In the lab, O2Sn (P42/mnm) shows a volume of 11.92 Å³/atom (diffraction). When O₂Sn (space group I4̄2d, No. 122) is calculated with PBE, the volume is 23.1 Å3/atom.
In the lab, CoAs2 (P21/c) shows a volume of 15.42 Å³/atom (diffraction). We ran SevenNet-l3i5 (machine-learned potential) on CoAs2 (space group P21/c) and found that its volume is 15.8 Å3/atom.
When ordered Zn₀.₂₅Cd₀.₇₅Se (space group P4̄3m, No. 215) is calculated with r2SCAN+D3(BJ), the volume is 26.7 Å3/atom.
In the lab, FeO3Ti (R-3) shows a volume of 10.53 Å³/atom (diffraction). When ilmenite FeO₃Ti (space group R3̄, No. 148) is calculated with r2SCAN, the volume is 10.3 Å3/atom.
We ran PET-MAD-S 1.6+D3(BJ) (machine-learned potential) on Bi3SbTe6 (space group Cm) and found that its volume is 34.5 Å3/atom.
We ran r2SCAN on In2AlGaP4 (space group Cm) and found that its volume is 22.9 Å3/atom.
In the lab, MoN (P63mc) shows a volume of 10.01 Å³/atom (diffraction). When MoN (space group P63/mmc) is calculated with PBEsol, the volume is 9.8 Å3/atom.
When ordered Rb₀.₂₅Na₀.₇₅H (space group Pm3̄m, No. 221) is calculated with PBE, the volume is 18.3 Å3/atom.
When cubic perovskite CsCdF3 (space group Pm-3m) is calculated with PET-MAD-S 1.6+D3(BJ) (machine-learned potential), the volume is 17.7 Å3/atom.
We ran PBEsol on AlVO4 (space group I-4m2) and found that its volume is 10.2 Å3/atom.
When AgAl₅Cu₄ (space group Cm, No. 8) is calculated with PET-OMat-S (machine-learned potential), the volume is 14.8 Å3/atom.
When YScInN3 (space group P3m1) is calculated with PBE, the volume is 13.0 Å3/atom.
We ran r2SCAN on Ti4Ni4PtGeSi2 (space group Pm) and found that its volume is 13.6 Å3/atom.
We ran LDA on Nb₂TaW₂Zr (space group Pmma, No. 51) and found that its volume is 17.8 Å3/atom.
When HfMgO₆PbTi (space group R3m, No. 160) is calculated with PBE, the volume is 13.3 Å3/atom.
When BaSrZrSnO6 (space group I-4) is calculated with r2SCAN, the volume is 14.1 Å3/atom.
We ran PBE+D3(BJ) on ordered Hf₀.₅Zr₀.₅Se₂ (space group P2/m, No. 10) and found that its volume is 24.3 Å3/atom.
In experiments on Li4GeO4 (Cmcm), the volume is 9.60 Å³/atom (diffraction). When Li4GeO4 (space group Cmcm) is calculated with PBEsol, the volume is 9.9 Å3/atom.
In the lab, BiPt (P63/mmc) shows a volume of 22.13 Å³/atom (diffraction). When NiAs-type BiPt is calculated with SevenNet-0 (machine-learned potential), the volume is 23.7 Å3/atom.
When ordered Mg₀.₅Zn₀.₅Se (space group P3m1, No. 156) is calculated with AM05, the volume is 24.6 Å3/atom.
When ordered Mg₀.₂₅Zn₀.₇₅O (space group Cm, No. 8) is calculated with PBE, the volume is 12.3 Å3/atom.
We ran PBEsol on WAlN2 (space group P3m1) and found that its volume is 11.0 Å3/atom.
When HfZrAl6 (space group Cmcm) is calculated with PBE, the volume is 17.3 Å3/atom.
We ran MACE-MPA-0 (machine-learned potential) on Ba2Pb2ZrNb3O12 (space group I4mm) and found that its volume is 14.4 Å3/atom.